DFT results

As measured, MnTe2 (pyrite, Pa-3) has an ordered moment of 5 μB (for Mn). We ran GGA-PBE on MnTe2 in Fd-3m and found that its maximum local magnetic moment is 3.16 Bohr magnetons, its volume magnetization μ0M is 0.43 T, its magnitude of the spin polarization at the Fermi level is 43 % and its magnetic energy difference ΔE = E_other − EFM (lowest-energy other order) is 24 meV per magnetic atom.

We ran HSE on Ag2PtCl6 in Fm-3m and found that its calculated lowest direct bandgap is 2.69 eV.

When LiOs2B in P63/mmc is calculated with r²SCAN, the bulk modulus B is 150 GPa.

We ran DD-r2SCANH with spin-orbit coupling on PTeO3F3 in Cc and found that its calculated E_gap is 8.15 eV.

In the lab, Li2WO4 (hexagonal, R-3) shows a formation enthalpy of -1603.7 kJ/mol (298 K). We ran HSE on Li2WO4(IV) and found that its E_form is -2.26 eV per atom.

We ran r2SCAN+U on Cs3NiO2(O2)2 in C2 (remark: the magnetic order is undecided) and found that its maximum local magnetic moment is 0.80 Bohr magnetons, its volume magnetization μ0M is 0.14 T and its magnetic energy difference ΔE = E_other − EFM (lowest-energy other order) is 0.6 meV per magnetic atom.

When Na2AgO2 in Immm is calculated with r²SCAN, the first-stage gravimetric O2 release capacity is 4.3 %.

When CoTcO3 in R3c is calculated with r²SCAN, the maximum local magnetic moment is 2.46 Bohr magnetons, the volume magnetization μ0M is 0.00 T and the magnetic energy difference ΔE = E_other − EFM (lowest-energy other order) is -166.6 meV per magnetic atom.

When NaAuBr2 in R-3m is calculated with GGA-PBE, the V/N is 35.9 Å^3/atom.

We ran HSE on Na2SbAsSe4 in P1 and found that its calculated lowest direct bandgap is 1.67 eV.

When KMnH3 in P63/mmc is calculated with HSE, the net magnetization is 0.00 Bohr magnetons per atom.

Experimentally, TiFe (Pm-3m) has a volume of 13.18 Å³/atom (diffraction). When TiFe in P4mm is calculated with r²SCAN, the V/N is 13.2 Å^3/atom.

When LiMgPtSb in F-43m is calculated with GGA-PBE, the E_form is -0.45 eV per atom.

We ran diffusion Monte Carlo on cohesion (with LDA's fixed nodes) on RbPCl6 in R-3m and found that its diffusion Monte Carlo cohesive energy is 2.58 eV per atom.

We ran LDA on Cr7B10 in Cmmm (compare: elements) and found that its DFT-LDA atomic volume is 7.52 Å^3/atom, its E_f (LDA) is -0.500 eV per atom and its LDA max. site moment is 0.00 Bohr magnetons.

When Cs4Ni3IrO8 in Amm2 is calculated with r²SCAN, the E_form is -1.27 eV per atom.